DFT results

HgZnO2 (space group R-3m, No. 166) by DFT-r2SCAN → volume 13.4 Å³ per atom
ThFeAsN (space group P4/nmm), interstitial Cu by DFT-r2SCAN → binding energy of one added Cu atom -2.25 eV, volume that one added Cu atom takes up 18.8 Å³, change of the cell's net moment with one Cu atom added 1 μB
Mo5C2 (space group C2/c, No. 15), (001) surface plane by DFT-r2SCAN → work function 4.01 eV
tricadmium tellurate (space group P21/c, No. 14) by r²SCAN+rVV10 → density 7.51 g/cm³, energy above competing phases -55 meV/atom, cohesive energy 3.73 eV/atom
CaPbTe2 (space group P4/mmm) by DFT-HSE06 → calculated least direct gap 1.39 eV, calculated band gap with spin-orbit coupling 0.35 eV
In3GaO6 (space group R-3, No. 148), no spin by DFT-r2SCAN → calculated least direct gap 2.11 eV
bismuth orthogermanate (space group I-43d, No. 220), (110) surface plane by r²SCAN+rVV10 → semilocal electron affinity 2.66 eV, semilocal ionisation energy 6.82 eV
cadmium metastannate (space group Pnma, No. 62) by an optimally tuned hybrid with spin-orbit coupling → calculated band gap 3.03 eV; vs lab value: band gap = 3.0 eV (powder)
hexagonal zinc metatitanate, (0001) surface plane, on: anion by r²SCAN+U → adsorption energy of H on an anion 0.95 eV
Zr2V3Ru (space group P63/mmc, No. 194) by DFT-r2SCAN → formation energy -0.27 eV per atom
NaC3ON3 (space group Pbca, No. 61) by r²SCAN+rVV10 → density 1.71 g/cm³, energy above competing phases 620 meV/atom, cohesive energy 5.16 eV/atom
Sc2MoO6 (space group P321, No. 150), (10-10) surface plane, on: anion by DFT-r2SCAN → adsorption energy of H on an anion -1.12 eV
Ga4SiO8 (space group C2/m, No. 12) by an optimally tuned hybrid (PBE-based, with a spin-orbit correction) → calculated excess of the least direct gap over the band gap, by the optimally tuned hybrid 0.02 eV
SrPd2Zn2 (space group I4/mmm, No. 139), V_Zn[0] defect by DFT-r2SCAN → change of the net moment by a vacancy 0.00 μB
TaW7 (space group P4/mmm, No. 123), (312) surface plane by DFT-r2SCAN → work function 4.25 eV
GeAs2Te4 (space group R3m, No. 160) by r²SCAN+rVV10 → formation energy -0.01 eV per atom
Ba2ZnSb2 (space group Ibam, No. 72) by r²SCAN+rVV10 → shear modulus 20 GPa, Young's modulus 50 GPa
Ti6ZnSb (space group Pm-3, No. 200), (211) surface plane by DFT-PBEsol → work function 3.78 eV
Ac5Ir2O12 (space group C2/m, No. 12) by DFT-r2SCAN → density 8.91 g/cm³, energy above competing phases -24 meV/atom, cohesive energy 6.24 eV/atom
Fe6CoSi (space group P4/mmm, No. 123) by DFT-r2SCAN → bulk modulus 182 GPa
Tl2Cu2SnTe4 (space group Fmm2, No. 42) by DFT-HSE06 → volume 29.4 Å³ per atom
beta-MoB2 (space group R-3m) by r²SCAN+rVV10 → shear modulus 240 GPa, Young's modulus 574 GPa; vs lab value: MoB2 (phase not stated): Young's modulus = 569 GPa
Ta3Al2C (space group P4132), (111) surface by DFT-r2SCAN → surface energy 2.61 J/m²
Ag2CdSnS4 (space group Pm, No. 6) by r²SCAN+rVV10 → volume 24.4 Å³ per atom